| Compound | Space group | System | Theory | Result | experiment |
|---|---|---|---|---|---|
| Co6Ge4Si2Ti | #187 | - | LDA (VWN) | average DOS within approximately ±0.4 eV of the Fermi level 0.751 states/eV per atom | - |
| BaMoO2S | #123 | - | r2SCAN | average DOS within approximately ±0.2 eV of the Fermi level 0.444 states/eV per atom | - |
| SiO2 | P6422 | +4.5% biaxial strain in the (0001) plane | PBE | volume 14.5 Å^3/atom | unstrained SiO2 (P6222): volume 13.23 Å³/atom (diffraction) |
| HfO8Ti3 | #8 | - | MACE-MPA-0+D3(BJ) (machine-learned potential) | volume 12.7 Å^3/atom | - |